With DFT (PBEsol), we obtain for Mg2V2O7 (P-1) (-3% biaxial strain in the (001) plane) (remark: doubtful) an electron effective mass m* of 4.43 m0.
With hybrid DFT (HSE06), we obtain for Ba2AgSbO6 (I4/m) an electron effective mass m* of 3.97 m0.
With DFT (r2SCAN), we obtain for YNi2Pb (P63/mmc) a mean density of states in a window of roughly ±0.2 eV centred on EF of 0.596 states/eV per atom.
Calculations on La4Zn2In (R-3m) with WC yield a computed electronic band gap of 0.0 eV.
Calculations on C9H7As3 (P-1) (at 2 GPa) with CAM-B3LYP yield a computed electronic band gap of 3.7 eV.
Calculations on PbSnS2 (Amm2) (+2% biaxial strain in the (001) plane) with rVV10 yield a hole effective mass (harmonic mean over directions) of 0.235 m0, an E(ε) − E(0) of 7.372 meV/atom and an average in-plane stress (tensile positive) of 2.256 GPa.
Calculations on Zn3InAlSe6 (R3) (+3% biaxial strain in the (0001) plane) with DFT (PBEsol) yield a cell volume per atom of 25 Å^3/atom.
With r2SCAN-L, we obtain for SnS3 (P4/nmm) (remark: doubtful) a mean density of states in a window of roughly ±0.2 eV centred on EF of 0.304 states/eV per atom.
With AM05, we obtain for Sn3SeTe2 (P-3m1) (remark: without LO-TO splitting) a highest Γ-point phonon frequency of 145 1/cm.
With optPBE-vdW, we obtain for Ba3Au2Zn2P4 (P-3m1) (-3% biaxial strain in the (0001) plane, other dimensions held) a mean density of states in a window of roughly ±0.4 eV centred on EF of 0.189 states/eV per atom and an average in-plane stress (tensile positive) of -4.794 GPa.
Calculations on TaNb2Mo2W6 (Cm) (-2% biaxial strain in the (100) plane) with DFT (PBEsol) yield a computed electronic band gap of 0.0 eV.
With DFT (PBE), we obtain for LuMn4FeAl7 (Imm2) a magnetic moment of 0.0 μB per atom.
Calculations on Ti3RuCoCu (P4mm) with MACE-MPA-0 (machine-learned potential) yield a cell volume per atom of 14 Å^3/atom.
Calculations on VPb2 (P6222) with DFT-LDA (remark: not the ground state) yield a mean density of states in a window of roughly ±0.2 eV centred on EF of 1.431 states/eV per atom, a spin polarization near the Fermi level of 41.51 % and a maximum local spin moment of 3.078 Bohr magnetons.
With DFT (r2SCAN), we obtain for Nd2MnReSn2 (P-4m2) (at 4.5 GPa) (remark: doubtful: the cell isn't fully relaxed) a mean density of states in a window of roughly ±0.2 eV centred on EF of 1.170 states/eV per atom, a spin polarization near the Fermi level of 36.07 % and a maximum local spin moment of 3.694 Bohr magnetons.
Calculations on IrSi (P2_1/c) with BEEF-vdW yield a cell volume per atom of 14 Å^3/atom. Experimentally, IrSi (Pnma) has a volume of 13.99 Å³/atom (diffraction).
Calculations on SrO (Pm-3m) (at 15 GPa) with r2SCANh yield a cell volume per atom of 13 Å^3/atom. In experiments on SrO (Fm-3m) at ambient pressure, the volume is 17.18 Å³/atom (diffraction).
Calculations on Cu4NiSn (C2) with DFT-LDA (remark: doubtful: it includes the strain energy of another functional's geometry) yield a formation energy of 0.0 eV atom⁻¹.
With LC-ωPBE, we obtain for SrTaNO2 (Pmc2_1) a computed direct band gap of 7.354 eV and a median energy of optical transitions of 13.92 eV. In the lab, SrTaNO2 (perovskite, I4/mcm) shows an optical gap of 2.1 eV (powder, from absorption onset wavelength, diffuse reflectance).
Calculations on Sr3Hg2P4 (C2/m) (on the lattice of Sr3Zn2P4) with DFT (PBEsol) yield a modulus of rigidity (Hill average) of 38.97 GPa, a VRH-averaged elastic modulus E of 100.2 GPa, a Poisson's ratio (Hill) of 0.286, a polycrystalline P-wave velocity of 4.454 km s⁻¹, a vt (polycrystal) of 2.438 km s⁻¹ and a Debye temperature from elastic wave velocities of 288.1 K.
With DFT (r2SCAN), we obtain for Ti4Mn2Rh4Au2Al3Ga (Fmm2) (-3% uniaxial strain along [010]) a mean density of states in a window of roughly ±0.4 eV centred on EF of 0.395 states/eV per atom and a uniaxial tensile stress (negative in compression) of -5.728 GPa.
Calculations on Pd2CuIn (P4/mmm) (+1% biaxial strain in the (110) plane) with DFT (r2SCAN) (remark: doubtful) yield a mean carrier speed at the Fermi energy of 6.109 10⁵ m/s.
With DFT (r2SCAN), we obtain for Ti4PdCu (P4/mmm) a second-order elastic constant C33 of 177.8 GPa, a second-order elastic constant C44 of 84.96 GPa, a Poisson's ratio (Hill) of 0.323, a polycrystalline P-wave velocity of 5.846 km s⁻¹, a vt (polycrystal) of 2.987 km s⁻¹ and a Debye temperature from elastic wave velocities of 398.3 K.
With r2SCANh, we obtain for In3AlGa2P3Sb3 (P31m) a computed direct band gap of 0.760 eV.
Calculations on CaCdOS (P6_3mc) with PBEsol+D3(BJ) yield a hole effective mass (harmonic mean over directions) of 0.507 m0, a modulus of rigidity (Hill average) of 30.58 GPa, a VRH-averaged elastic modulus E of 81.21 GPa, a second-order elastic constant C11 of 122.2 GPa and a second-order elastic constant C12 of 59.45 GPa.
With EAM (force field), we obtain for Fe3Co (Immm) a cell volume per atom of 12 Å^3/atom.
With DFT (r2SCAN), we obtain for Ba3In2O5Se (P4/mmm) a hole effective mass (harmonic mean over directions) of 0.910 m0, a modulus of rigidity (Hill average) of 38.00 GPa, a VRH-averaged elastic modulus E of 98.60 GPa, a second-order elastic constant C11 of 156.0 GPa and a second-order elastic constant C12 of 91.69 GPa.
With DFT (PBEsol), we obtain for BeAg2PbTe4 (Ama2) a mean density of states in a window of roughly ±0.4 eV centred on EF of 0.434 states/eV per atom.
With PBEsol0, we obtain for CSi5 (R32) (-1% biaxial strain in the (0001) plane) a computed direct band gap of 2.163 eV.
Calculations on Sr2GeO4 (Fddd) (+1.6% uniaxial strain along [100], other dimensions held) with DFT (r2SCAN) yield an electron effective mass m* of 0.40 m0.
With PBEsol+DMFT, we obtain for La2PdZnSb2O2 (P-4m2) a largest long-lived d-shell local moment in the paramagnetic state of 0.022 Bohr magnetons, a largest instantaneous d-electron local moment of 0.671 Bohr magnetons and a quasiparticle mass enhancement of 1.013.
Calculations on CrTa4ZrB6 (P2/m) with optB86b-vdW (remark: doubtful: it includes the strain energy of another functional's geometry) yield a formation energy of -0.5 eV atom⁻¹.